tetragonal double perovskite strontium zinc tungstate; MACE-MPA-0 (machine-learned potential); atomic volume: 13.1 Å^3/atom; vs observed: Sr2ZnWO6 (Fm-3m): volume 12.59 Å³/atom (diffraction)
CoSnNi₆ (space group P4/mmm, tetragonal); GGA-PBEsol; atomic volume: 11.4 Å^3/atom